Calculated properties

Compound; Space group; Functional; Cell volume per atom [A^3/atom]; experiment
SnCd2Se4; Fmm2, No. 42; DFT-PBEsol; 28.7; -
LiKSe; P4/nmm, No. 129; PET-MAD-S 1.6 (machine-learned potential); 24.4; volume = 24.62 Å³/atom (diffraction)
HgMgTe2; P3m1, No. 156; DFT-PBEsol; 33.9; -
Ba4FeCuO4F4; Cmmm; DFT-PBEsol; 15.8; -
Sr4N2FBr; C2/m; DFT-PBEsol; 21.1; -
In3Sc2; P4/m, No. 83; DFT-r2SCAN; 22.6; -
TiNb5C6; C2/m, No. 12; DFT-PBEsol; 10.8; -
CdBa; Pmma, No. 51; PET-OMat-S (machine-learned potential); 39.0; -
Ag4SiCO6; Pm; DFT-r2SCAN; 12.5; -
CuClI; P-1, No. 2; DFT-r2SCAN; 27.6; -
Ga2IrO6; Pnnm, No. 58; DFT-r2SCAN; 10.7; -
Nb3N; Pnma, No. 62; PET-MAD-S 1.6 (machine-learned potential); 15.2; -
SnAuSc; P6_3mc, No. 186; DFT-PBEsol; 20.9; SnAuSc (F-43m): volume = 22.04 Å³/atom (diffraction)
AgPdZr; P6_3/mmc, No. 194; DFT-r2SCAN; 18.1; -
SnZrHf; P4/nmm, No. 129; MACE-MPA-0 (machine-learned potential); 22.8; -
AuTi4C2Sb; P-6m2, No. 187; DFT-PBEsol; 14.0; -